DFT results

Crystal	Symmetry	Case	experimental value	Method	Volume [Å³/atom]
Cs2GeCl6	Fm-3m	-	volume 29.56 Å³/atom (diffraction)	LDA	26.9
AgNCO	R3m	-	-	PBEsol	14.6
half-Heusler TiNiSi	-	at p = 15 GPa	TiNiSi (Pnma) at ambient pressure: volume 13.19 Å³/atom (diffraction)	PET-OMat-S (machine-learned potential)	13.3
zinc-blende cadmium selenide	F4̄3m	-1.6% (001) biaxial strain	unstrained CdSe (P63mc): volume 28.05 Å³/atom (diffraction)	MACE-MPA-0 (machine-learned potential)	30.0
C15 LaPt₂	-	-	volume 19.43 Å³/atom (diffraction)	r2SCAN	19.9
γ-CuTi-type ZrAg	-	-	volume 19.85 Å³/atom (diffraction)	r2SCAN	20.0
Hf₂CP	P3̄m1	-	-	PBE	15.3
LiCoTe₂	R3̄m	-	-	PET-OMAD-S (machine-learned potential)	20.5
δ-titanium nitride	-	-0.5% (110) biaxial strain	unstrained TiN (Fm-3m): volume 9.49 Å³/atom (diffraction)	SevenNet-0 (machine-learned potential)	9.6
MoTaCN	P4/mmm	-	-	PBE	10.7
TiNbC2	R-3m	-	-	r2SCAN	10.7
cubic Li3Bi	Fm-3m	-	-	PBE	19.0